Calculations on tetragonal Li₂CN₂ (I4/mmm) with DFT-HSE06 yield a calculated electronic band gap of 4.9 eV. Calculations on orthorhombic AuAlTe₂ (Ibam) with an optimally tuned hybrid with spin-orbit coupling yield a calculated electronic band gap of 1.6 eV. Calculations on orthorhombic CaYMoO₄ (Imma) with r2SCAN+U yield a calculated electronic band gap of 3.1 eV. With DFT-HSE06, we obtain for cubic IrAsSe (P2₁3) a calculated electronic band gap of 2.1 eV. With DFT-PBE, we obtain for RbSbSe2 (C2/c) a calculated electronic band gap of 1.5 eV. With r2SCAN+rVV10, we obtain for NaN3 (C2/m) a calculated electronic band gap of 4.5 eV. With an optimally tuned hybrid with spin-orbit coupling, we obtain for RbTaO3 (Pm-3m) a calculated electronic band gap of 3.8 eV. In the lab, Sb2S3 (Pnma) shows a band gap of 1.78 eV (298 K, direct). With r2SCAN+D4, we obtain for stibnite Sb₂S₃ (Pnma) a calculated electronic band gap of 1.5 eV. Calculations on Cs2MgAs2 (Ibam) with DFT-HSE06 yield a calculated electronic band gap of 0.7 eV. Calculations on CrI2 (C2/m) with r2SCAN+rVV10 yield a calculated electronic band gap of 0.8 eV. Calculations on orthorhombic ordered Cs₀.₅Na₀.₅F (Cmcm) with DFT-HSE06 yield a calculated electronic band gap of 7.7 eV. Measurements on Cu2SiS3 (Cc) find a band gap of 2.56 eV (powder). With DD-r2SCANH with spin-orbit coupling, we obtain for monoclinic Cu₂SiS₃ a calculated electronic band gap of 2.5 eV. With DD-r2SCANH with spin-orbit coupling, we obtain for hexagonal LiTaO₂ (P6₃/mmc) a calculated electronic band gap of 2.7 eV. With DFT-r2SCAN, we obtain for orthorhombic Ca₃Cu₃Ge₄ (Cmcm) a calculated electronic band gap of 0.0 eV. Calculations on orthorhombic LuBiO₃ (Ccc2) with r2SCAN+rVV10 yield a calculated electronic band gap of 3.0 eV. With DFT-r2SCAN, we obtain for trigonal Mg₂TiC₂ (P3̄m1) a calculated electronic band gap of 0.0 eV. With DFT-PBEsol, we obtain for orthorhombic LiPd₃ (Cmmm) a calculated electronic band gap of 0.0 eV. Calculations on monoclinic Na₂Pb₂Se₃ (C2/c) with DFT-HSE06 yield a calculated electronic band gap of 1.8 eV. Calculations on Na3P (P63cm) with HSEsol yield a calculated electronic band gap of 1.1 eV. Calculations on KZnAl2As3 (P42/mmc) with DFT-HSE06 yield a calculated electronic band gap of 0.8 eV. With DFT-r2SCAN, we obtain for orthorhombic Rb₂InAlH₄ (Pmma) a calculated electronic band gap of 1.1 eV. Calculations on CsBaBr3 (Cmcm) with HSEsol yield a calculated electronic band gap of 5.6 eV. With DFT-r2SCAN, we obtain for tetragonal Na₃Mn₄P₄ (P4mm) a calculated electronic band gap of 0.0 eV. Calculations on orthorhombic ThFe₂Be₂ (Fmmm) with DFT-r2SCAN yield a calculated electronic band gap of 0.0 eV. With DFT-r2SCAN, we obtain for hexagonal Nb₆Si₂B (P6̄2m) a calculated electronic band gap of 0.0 eV. Calculations on cubic Mg₂NiSn (F4̄3m) with DFT-r2SCAN yield a calculated electronic band gap of 0.0 eV. Calculations on monoclinic LuBiSe₃ (P2₁/m) with DFT-HSE06 yield a calculated electronic band gap of 1.7 eV. With DFT-r2SCAN, we obtain for rhombohedral RbBiO₃ (R3̄) a calculated electronic band gap of 1.7 eV. With r2SCAN+D4, we obtain for monoclinic C₄H₈O₅S (Cm) a calculated electronic band gap of 4.8 eV. Experimentally, Cu2ZnSnSe4 (I-4) has a band gap of 1.0 eV (direct). With DFT-HSE06, we obtain for kesterite Cu₂ZnSnSe₄ a calculated electronic band gap of 0.9 eV. Calculations on trigonal BiAlIrO₆ (P3̄1c) with DFT-r2SCAN yield a calculated electronic band gap of 0.1 eV. When HfO2 (monoclinic, P21/c) is measured, the band gap is 5.7 eV. With DFT-HSE06, we obtain for HfO2 (R-3) a calculated electronic band gap of 6.1 eV.